As measured, GeF4 (I-43m) has a volume of 16.50 Å³/atom (diffraction). PET-OMAD-S+D3(BJ) (machine-learned potential) gives GeF4 (I-43m) a V/N of 15.8 Å³ per atom.
r2SCAN predicts that Ga2Sr3Se6 (I4/mmm) has a V/N of 27.7 Å³ per atom.
rVV10 predicts that RuOCl2 (Immm) (P = 2 GPa) has a V/N of 17.7 Å³ per atom.
LDA predicts that Zr2Ba2O5 (P4/mmm) has a V/N of 15.5 Å³ per atom.